formula; symmetry; system; functional; V/N [Å³/atom]; expt.
cubic Al3O4; #227; -; DFT (PBEsol); 10; -
ZrGeSi2O8; P2/m; +2% biaxial strain in the (100) plane; rigid-ion Morse (force field); 10; -
tetragonal H4ScNF4; #140; -; CHGNet 0.3.0+D3(BJ) (machine-learned potential); 10; H4ScNF4 (Pnma): volume 10.73 Å³/atom (93 K, diffraction)
tetragonal NaAgSe; #129; biaxially strained by -0.75% in the (001) plane; DFT (r2SCAN); 21; -
tetragonal Mn6InGaN2; #123; biaxially strained by -4.5% in the (001) plane; DFT (PBEsol); 10; -
trigonal TaTiC; #164; -; DFT (r2SCAN); 13; -
inverse spinel MgGa2O4; #74; +1.5% uniaxial deformation along [001]; PET-OMAD-S (machine-learned potential); 10; -
tetragonal Ti2TaNbRu4; #123; biaxially strained by +1% in the (001) plane; PET-OMat-S (machine-learned potential); 15; -
LiZnCoF6; P42nm; -; PBE+U; 11; -
hexagonal Zn2InAlO5; #194; biaxially strained by +2% in the (0001) plane; MACE-MPA-0 (machine-learned potential); 12; -
cubic AlGaAs2; #216; -; PET-OMat-S (machine-learned potential); 24; -
hexagonal CaAgAs; #189; -; PBE+D3(BJ); 21; volume 21.32 Å³/atom (diffraction)
orthorhombic Hf2ZrTiO8; #21; -; DFT (PBEsol); 13; -
monoclinic Au5Ag; #10; -; PET-OMAD-S (machine-learned potential); 17; -
wurtzite CdSe; -; -; BLYP; 31; volume 28.05 Å³/atom (diffraction)
cubic LaAlO3; #221; -; DFT (PBE); 11; volume 11.11 Å³/atom (diffraction)
tetragonal Hg2STe; #123; pressure: 3 GPa; CHGNet 0.3.0 (machine-learned potential); 25; -
trigonal InGa3Te4; #156; -; SevenNet-l3i5+D3(BJ) (machine-learned potential); 31; -
monoclinic NiReS4; #10; -; DFT (PBE); 16; -
trigonal GeSi2; #156; -; DFT (LDA); 20; -
Si2GeSn; P-4m2; +1.6% uniaxial strain along [110]; PET-OMAD-S (machine-learned potential); 24; -
monoclinic BAl3N2P2; #6; -; PET-OMat-S (machine-learned potential); 13; -
rhombohedral Pd4GeSi3; #146; -; SevenNet-0 (machine-learned potential); 15; -
Zr3Mo3Bi2; R32; -; DFT (PBE); 20; -
tetragonal PdAuAg6; #123; -3% uniaxial deformation along [001]; DFT (PBEsol); 16; -
monoclinic HfTaNb2N4; #10; pressure: 2.5 GPa; DFT (PBE); 11; -
rhombohedral Mn5SbO8; #166; -; PBE+U; 13; -
high quartz (SiO2); -; -; DFT (r2SCAN); 14; volume 13.23 Å³/atom (diffraction)
tetragonal LuSiGeNbO8; #119; -; DFT (PBEsol); 11; -
TaMo3S8; Imm2; +0.5% uniaxial strain along [001]; GFN1-xTB (tight binding); 17; -
beta-PtO2; -; biaxially strained by +2.4% in the (001) plane; DFT (r2SCAN); 11; -
NiSe; P42/mmc; -; PET-OMat-S (machine-learned potential); 19; NiSe (P63/mmc): volume 15.51 Å³/atom (diffraction)